crystal  symmetry  case  functional  volume [Å³/atom]  measured
1T-zirconium ditelluride  No. 164  +1.5% axial strain in the [1-100] direction  rVV10  31.6  -
B2 Hf1 O6 Pb1  No. 148  -  MS-B86bl  12.6  -
Au1 Mg3 N1  No. 221  -  TM  15.0  -
Cd3HgS2Se2  Pmm2  -  BLYP  30.0  -
Au3 Li1 Y4  No. 123  -  PET-OMat-S (machine-learned potential)  23.8  -
Tl2MnSnS4  I-42m  -  r²SCAN  25.5  -
Ge5 Pb2 Si3  No. 160  -  PBEsol  25.0  -
InCu  P63/mmc  -  LDA  17.8  -
Cd2 Mg1 Se3  No. 36  +2% equibiaxial strain in (001)  PBEsol  28.0  -
Ba2 Cu3 O6 Sr1  No. 12  -  r²SCAN  14.5  -
La6 Mo1 O12  No. 148  -0.75% equibiaxial strain in (10-10)  r²SCAN  15.9  -
Ag2 S5 Sb2 Se1  No. 8  -  r²SCAN  22.7  -
Be1 Hg1 S4 Zn2  No. 160  -  HSE06  19.8  -
Au1 Sn1 Y1  No. 186  -  r²SCAN+SOC  23.4  volume = 22.87 Å³/atom (diffraction)
S4 Se2 Sn2 Zr1  No. 156  -3% axial strain in the [11-20] direction  MACE-MPA-0+D3(BJ) (machine-learned potential)  22.5  -
Ag1 Al2 Ni1 Ti2  No. 187  -  SevenNet-l3i5 (machine-learned potential)  15.3  -
Ge1 Si7 Sn2  No. 160  -  PBEsol  22.9  -
Cd4 Cu4 S7 Se1  No. 156  -  r²SCAN  21.3  -
SrO2 (strontium peroxide)  No. 71  -  LDA  14.3  SrO2 (I4/mmm): volume = 13.76 Å³/atom (diffraction)
Cd1 Hg2 Se5 Zn2  No. 119  -1% equibiaxial strain in (001)  Stillinger-Weber (force field)  25.5  -
Si1 Ti1 Zn1  No. 63  -  LDA  14.2  -
Au2 La1 P2 Sr1  No. 164  -1.2% axial strain in the [11-20] direction  PBEsol  22.0  -
Si3 Sn1  No. 8  -  r²SCAN  23.4  -
Ba1 Cu2 Ge1 Se4  No. 23  -1.5% equibiaxial strain in (001)  PBEsol  24.4  -
Ti2MoCu  P4/mmm  -  PBEsol  14.7  -
Ag1 C1 N1 S1  No. 58  -0.75% equibiaxial strain in (001)  MACE-MPA-0 (machine-learned potential)  21.6  unstrained Ag1 C1 N1 S1 (Pnnm): volume = 20.16 Å³/atom (diffraction)
rock-salt titanium nitride  No. 225  +2% equibiaxial strain in (111)  MEAM (force field)  9.8  unstrained TiN (Fm-3m): volume = 9.51 Å³/atom (diffraction)
InAl2B2As5  R3m  -  PBEsol  20.0  -
Ge4 Sn1  No. 160  external pressure of 3 GPa  r²SCAN  24.2  -
Al2 Mg1 Se4  No. 82  -  HSE06  25.7  -
Au2 Mg1 Sn1 Sr1  No. 119  -  HISS  24.4  -
Sn2PtSSe5  P3m1  at 4 GPa  optB88-vdW  22.7  -